Calculated properties

We ran PBEsol on a (101̄0) slab of hcp La (9.5 Å film) and found that its theoretical band gap E_g is 0.00 eV. As measured, bulk La (fcc, Fm-3m) has a band gap of 0 eV (a metal, no gap).
We ran PBEsol on VGaC₂ (P6₃mc) and found that its theoretical band gap E_g is 0.42 eV.
We ran PBEsol on a (001) slab of Co₂MoB₄ (Immm) (12.4 Å film) and found that its theoretical band gap E_g is 0.00 eV.
We ran HSE06 on SnHfPb₂O₆ (P4mm) and found that its theoretical band gap E_g is 3.56 eV.
When BiPO₄ (Cmcm) is calculated with r2SCAN, the theoretical band gap E_g is 4.34 eV. Experimentally, BiPO4 (P21/c) has a band gap of 4.49 eV (powder, diffuse reflectance).
We ran HSE06 on a (001) slab of clausthalite (PbSe) (6.2 Å film) and found that its theoretical band gap E_g is 1.95 eV. Measurements on bulk PbSe (Fm-3m) find a band gap of 0.26 eV (295 K, optical absorption edge).
When the (010) surface of InScAl2O6 (P21/c) (10.3 Å film) is calculated with PBE0, the theoretical band gap E_g is 3.97 eV.
We ran r2SCAN+D3(BJ) on ZnHg₄Se₅ (R3m) and found that its theoretical band gap E_g is 0.00 eV.
We ran HSE06@PBE on a (112̄0) slab of NaSbTe₂ (P3m1) (7.8 Å film) (remark: doubtful: the cells may differ in a second way, such as a distortion that only some of them made, so their differences needn't come from the stated change) and found that its theoretical band gap E_g is 1.50 eV. In the lab, bulk NaSbTe2 (alloy, Fm-3m) shows a band gap of 0.47 eV.
When Ge₃C (P3m1) is calculated with LDA, the theoretical band gap E_g is 0.00 eV.
When a (112̄0) slab of ferroelectric NbLiO₃ (5.2 Å film) is calculated with HSE06@PBE, the theoretical band gap E_g is 5.44 eV. In the lab, bulk NbLiO3 (R3c) shows a band gap of 3.97 eV (optical absorption edge).
When a sheet of Ga2TeS (R3m) (2 layers) is calculated with HSE06@PBE, the theoretical band gap E_g is 1.09 eV.
We ran PBE on Ta2WCN2 (Pm) and found that its theoretical band gap E_g is 0.00 eV.
We ran PBEsol on a (112̄0) slab of Na₂BaS₂ (P3̄m1) (6.8 Å film) and found that its theoretical band gap E_g is 2.04 eV.
We ran PBE on a (0001) film of Zr3CN (about 10 Å thick) and found that its theoretical band gap E_g is 0.00 eV.
We ran PBE on a (101̄1) surface slab of Sb (about 11 Å thick) and found that its theoretical band gap E_g is 0.00 eV.
We ran PBE0@PBE on a (11-20) film of InN (about 7 Å thick) and found that its theoretical band gap E_g is 1.67 eV.
When BiInSe3 (P21/m) is calculated with PBEsol+D3, the theoretical band gap E_g is 0.31 eV. When BiInSe3 (alloy, R-3m) is measured, the band gap is 0.85 eV (film, optical).
When a (001) slab of NbZr (P2₁/m) (17.0 Å film) is calculated with PBEsol, the theoretical band gap E_g is 0.00 eV.
We ran HSE06@PBE on SnCs₂Br₂I₄ (Imm2) and found that its theoretical band gap E_g is 1.25 eV. Measurements on SnCs2Br2I4 (alloy, Fm-3m) find an optical gap of 1.4 eV (film, UV-vis-NIR absorption edge).
We ran HSE06 on a (010) slab of GeSc₂SeTe₃ (Imm2) (8.8 Å film) and found that its theoretical band gap E_g is 1.21 eV.
When Ga6P2As3Sb (Cm) is calculated with SCAN, the theoretical band gap E_g is 0.37 eV.
When a 2D form of 2H-SnS₂ (P3̄m1) (3 layers) is calculated with HSE06, the theoretical band gap E_g is 2.30 eV. Measurements on SnS2 (P-3m1) find a band gap of 2.27 eV (monolayer).
When Y2Sc3Al2InN8 (Pmm2) is calculated with PBE, the theoretical band gap E_g is 0.74 eV.